First-principles data

With PET-MAD-S 1.6 (machine-learned potential), we obtain for Cu3PbPd4 (#139) a compression modulus of 134 GPa.
Calculations on Se2SnZn (#156) (under an applied pressure of 6 GPa) with LC-ωPBE yield a calculated E_g^dir of 4.646 eV.
Calculations on CaFeRhP2 (C2) with PET-OMat-S (machine-learned potential) yield a compression modulus of 86 GPa.
Calculations on C6H6BIO2 (#2) with r²SCAN+D3(BJ) yield a directionally averaged hole effective mass (harmonic mean) of 3.637 m_e.
Calculations on CdPb3SSe3 (#99) (+1% isotropic strain within the (001) plane) with LDA yield a cell volume per atom of 26 Å³/atom.
With MVS, we obtain for coesite (silica) an absorption edge at α = 10 μm⁻¹ of 8.879 eV, a reflectance at 589 nm of 4.745 %, a RI at 589 nm of 1.557, a k (589 nm) of 0.000, a RI at 193 nm of 1.673 and a k (193 nm) of 0.000. Experiment gives SiO2 (C2/c) a refractive index of 1.59 (coesite, mean of principal indices).
Calculations on MgHf2Ni4Al (P-3m1) (+1% biaxial strain in the (10-10) plane) with MACE-MPA-0 (machine-learned potential) yield a cell volume per atom of 15 Å³/atom.
With SevenNet-l3i5 (machine-learned potential), we obtain for Sn2Ge5Se3Te4 (Cm) a Hill-averaged shear modulus G_H of 11.50 GPa, an aggregate Young's modulus Y (VRH) of 30.68 GPa, a Hill-averaged Poisson ratio of 0.334, a polycrystalline longitudinal sound velocity of 2.864 km/s, a transverse acoustic velocity v_T in polycrystalline form of 1.431 km/s and a Debye temperature from elastic wave velocities of 156.6 K.
With PBEsol, we obtain for NiPdPt2Sc4 (#166) a cell volume per atom of 17 Å³/atom.
With WC, we obtain for HfV8Mo2W (P3m1) a DOS within ~0.4 eV of E_F of 0.809 states/eV per atom.
With PET-OMat-S (machine-learned potential), we obtain for Al10TaW (#149) a formation energy from the elements of -0.2 eV atom⁻¹.
With EAM (force field), we obtain for L12 Pd3Ti (uniaxial strain ∥ [111]: -3.6%, transverse dimensions constant) an energy relative to the unstrained structure of 15.44 meV/atom and a uniaxial tensile stress (negative in compression) of -9.310 GPa.
Calculations on C14H8Fe2N6O4S4 (P-1) with rVV10 yield a magnetization M of 0.1 μB/atom.
With r2SCAN, we obtain for CCa2Ni6Si (#166) a calculated electronic band gap of 0.0 eV.
With r2SCAN, we obtain for GaIn4N5 (#119) a Hill-averaged shear modulus G_H of 62.78 GPa, an aggregate Young's modulus Y (VRH) of 165.0 GPa, a C11 of 252.8 GPa, a C12 of 63.87 GPa, a C13 of 125.3 GPa and a C33 of 197.4 GPa.
With WC, we obtain for Ga2LaNi4Y (#187) a DOS within ~0.2 eV of E_F of 0.613 states/eV per atom.
Calculations on O′3-type Co2Na3O6Sb (two-up, one-down spin sequence) with PBEsol yield a DOS within ~0.4 eV of E_F of 0.481 states/eV per atom, a spin polarization P close to the Fermi level of -30.92 %, a largest on-site spin moment of 2.549 Bohr magnetons and a total energy relative to the calculation initialised with parallel magnetic moments of -0.471 meV per Co atom. In the lab, Co2Na3O6Sb (C2/m) shows an ordered moment of 1.79 μB (for Co, 1.5 K, neutron powder diffraction).
Calculations on C24H15F6O8PTe8 (#2) with rVV10 yield a cell volume per atom of 13 Å³/atom.
Calculations on CGe4Si3 (#160) (+3% isotropic strain within the (11-20) plane) with PET-OMat-S (machine-learned potential) yield an energy relative to the unstrained structure of 18.09 meV/atom and a direction-averaged in-plane stress σ_ip (positive for tension) of 4.704 GPa.
With r2SCAN, we obtain for Ga3InSe4Te2 (#8) a cell volume per atom of 29 Å³/atom.
Calculations on Co2MnPd8 (#12) with MACE-MPA-0 (machine-learned potential) yield a Hill-averaged shear modulus G_H of 59.48 GPa, an aggregate Young's modulus Y (VRH) of 158.6 GPa, a Hill-averaged Poisson ratio of 0.333, a polycrystalline longitudinal sound velocity of 4.749 km/s, a transverse acoustic velocity v_T in polycrystalline form of 2.376 km/s and a Debye temperature from elastic wave velocities of 324.1 K.
With MACE-MPA-0 (machine-learned potential), we obtain for Ir6TaTi (#187) a C44 of 121.5 GPa, a Hill-averaged Poisson ratio of 0.304, a polycrystalline longitudinal sound velocity of 5.338 km/s, a transverse acoustic velocity v_T in polycrystalline form of 2.830 km/s and a Debye temperature from elastic wave velocities of 383.7 K.
Calculations on tetradymite-type Bi2SeTe2 (#166) (uniaxial strain ∥ [11-20]: +3%) with HSE06+D3 yield a calculated E_g^dir of 0.478 eV, an energy relative to the unstrained structure of 5.667 meV/atom and a uniaxial tensile stress (negative in compression) of 1.720 GPa. Experiment gives Bi2SeTe2 (R-3m) a band gap of 0.3 eV (n-type).
Calculations on AgSe2Tm (#113) with HSE06 yield a largest on-site spin moment of 1.937 Bohr magnetons.
With PET-OMat-S (machine-learned potential), we obtain for C4Cr2NbTa (#65) a ΔE relative to the P2/m configuration of 35.29 meV/atom.
With HSE06, we obtain for niobium monoxide (NbO) (#221) a calculated electronic band gap of 0.0 eV. When it is measured, the band gap is 0 eV (NaCl type, a metal, no gap).
Calculations on FeHf2Mn3 (#166) with PBEsol yield a formation energy from the elements of -0.3 eV atom⁻¹.
Calculations on MnPd11 (#71) (-0.8% isotropic strain within the (001) plane) with PBEsol (remark: not the ground state) yield a DOS within ~0.4 eV of E_F of 1.449 states/eV per atom, a spin polarization P close to the Fermi level of 9.52 %, a largest on-site spin moment of 3.857 Bohr magnetons, an energy relative to the unstrained structure of 1.026 meV/atom and a direction-averaged in-plane stress σ_ip (positive for tension) of -1.418 GPa.
Calculations on B2 lanthanum antimonide with MS-PBEl yield a formation energy from the elements of -1.1 eV atom⁻¹. Experiment gives LaSb (Fm-3m) a formation enthalpy of -261.1 kJ/mol, or -1.353 eV/atom (300 K, direct-reaction isoperibol calorimetry).
With r2SCAN, we obtain for As2Cr3O8 (#2) (remark: not the ground state) an average electron effective mass of 0.54 m_e.
Calculations on Ga6InSb7 (#160) with MACE-MPA-0 (machine-learned potential) yield a C44 of 20.51 GPa, a Hill-averaged Poisson ratio of 0.285, a Vickers hardness predicted by an empirical model of 3.582 GPa, a polycrystalline longitudinal sound velocity of 3.841 km/s, a transverse acoustic velocity v_T in polycrystalline form of 2.105 km/s and a Debye temperature from elastic wave velocities of 223.2 K.
With r2SCAN, we obtain for AlInTe3 (#221) a cell volume per atom of 31 Å³/atom.